{"compound": "BaSnO3", "space_group": "R-3", "system": "at 10 GPa", "method": "DFT (PBEsol)", "volume [Å³/atom]": 14.7, "experiment": "BaSnO3 (Pm-3m) at ambient pressure: volume 13.87 Å³/atom (diffraction)"}
{"compound": "Zr₃AlC", "space_group": "Pm-3m, cubic", "system": "biaxial ε∥ = -1%, (001) plane", "method": "PET-OMat-S (machine-learned potential)", "volume [Å³/atom]": 18.3}
{"compound": "Au₃Ag₇", "space_group": "C2/m, monoclinic", "method": "mBEEF", "remark": "doubtful: it includes the strain energy of another functional's geometry", "energy of formation [eV/atom]": -0.06}
{"compound": "Mg₃Zr₄Al", "space_group": "P4/mmm, tetragonal", "method": "WC", "density of states within about 0.2 eV of the Fermi level [states/eV per atom]": 0.792}
{"compound": "GeSe", "space_group": "F-43m, cubic", "system": "pressurized to 2 GPa", "method": "DFT-LDA", "density of states within about 0.2 eV of the Fermi level [states/eV per atom]": 0.314, "mean Fermi velocity [10⁵ m/s]": 5.217, "enthalpy relative to the rocksalt structure [meV/atom]": 463.2}
{"compound": "CoPt", "space_group": "P-3m1, trigonal", "method": "SCAN", "net moment [μB/atom]": 1.13, "experiment": "CoPt (L1_0, P4/mmm): saturation moment per atom 0.95 μB (sample only partially ordered, neutron diffraction)"}
{"compound": "TaTiS₂Se₂", "system": "atomically thin sheet", "method": "MVS", "remark": "doubtful", "net moment [μB/atom]": 0.17}
{"compound": "Ga2Al3P5", "space_group": "Cm", "system": "+1.5% uniaxial strain along [100], other dimensions held", "method": "N12", "median energy of the optical transitions [eV]": 4.724}
{"compound": "C2N2S", "space_group": "Pbca", "system": "+2% biaxial strain in the (100) plane", "method": "RS-DDH", "calculated band gap [eV]": 6.69}
{"compound": "Cd₅S₃SeTe", "space_group": "R3m, rhombohedral", "system": "pressurized to 2 GPa", "method": "DFT (r2SCAN)", "lattice constant a [Å]": 3.934, "lattice constant c [Å]": 48.73, "density [g/cm³]": 6.597, "mean distance to the nearest neighbour [Å]": 2.764, "shortest distance from Cd to its first shell of neighbours [Å]": 2.721, "longest distance from Cd to its first shell of neighbours [Å]": 2.970}
{"compound": "VO2", "space_group": "Pbcn", "method": "DFT (r2SCAN)", "volume [Å³/atom]": 9.7, "experiment": "VO2 (P21/c): volume 9.84 Å³/atom (diffraction)"}
{"compound": "IrSeF", "space_group": "P3m1, trigonal", "method": "SCAN+rVV10", "remark": "doubtful", "mean electron mass [m_e]": 1.62}
{"compound": "Bi₂O₅", "space_group": "C2/c, monoclinic", "system": "lattice fixed to that of Sb₂O₅", "method": "hybrid DFT (HSE06)", "calculated smallest direct gap [eV]": 0.706}
{"compound": "BaHfPb₂O₆", "space_group": "P4mm, tetragonal", "method": "SevenNet-l3i5 (machine-learned potential)", "remark": "doubtful: it relaxed to a cell whose proportions differ from the given one's by over 8%", "volume [Å³/atom]": 16.3}
{"compound": "hcp Ni", "space_group": "P63/mmc", "system": "-3% biaxial strain in the (10-10) plane", "method": "MACE-MPA-0 (machine-learned potential)", "energy relative to the unstrained cell [meV/atom]": 22.53, "mean in-plane stress, positive in tension [GPa]": -11.49}
{"compound": "GaCdBi₂", "space_group": "Fm-3m, cubic", "method": "DFT-LDA", "energy of formation [eV/atom]": 0.16}
{"compound": "Pd6NiAu", "space_group": "P4/mmm", "system": "spins alternating (100) planes", "method": "DFT (r2SCAN)", "remark": "doubtful", "net moment [μB/atom]": 0.00}
{"compound": "Cd4S3", "space_group": "R-3m", "method": "hybrid DFT (HSE06)", "energy of formation [eV/atom]": -0.46}
{"compound": "Cd3SnPbSe5", "space_group": "R3m", "method": "mTASK", "calculated band gap [eV]": 0.56}
{"compound": "Pd₅Si", "space_group": "Cmmm, orthorhombic", "method": "PET-MAD-S 1.6 (machine-learned potential)", "remark": "without LO-TO splitting", "top optical phonon [cm-1]": 355}
{"compound": "Sr₂La₂CuAgO₈", "space_group": "Amm2, orthorhombic", "method": "MACE-MPA-0 (machine-learned potential)", "lowest optical phonon at the zone centre (negative if imaginary) [cm⁻¹]": -106.9}
{"compound": "La₃Ru₂Ge₃", "space_group": "C2/m, monoclinic", "method": "PET-OMat-S (machine-learned potential)", "shear modulus (Hill average) [GPa]": 28.92, "Young's modulus (Hill average) [GPa]": 75.95, "Poisson's ratio (Hill average)": 0.313, "longitudinal speed of sound in a polycrystal [km/s]": 3.810, "transverse speed of sound in a polycrystal [km/s]": 1.987, "elastic Debye temperature [K]": 230.4}
{"compound": "LaInS3", "space_group": "Cmc21", "method": "r²SCAN+D3(BJ)", "volume [Å³/atom]": 28.2}
{"compound": "ZrWMn₄", "space_group": "F-43m, cubic", "method": "hybrid DFT (HSE06)", "calculated band gap [eV]": 0.00}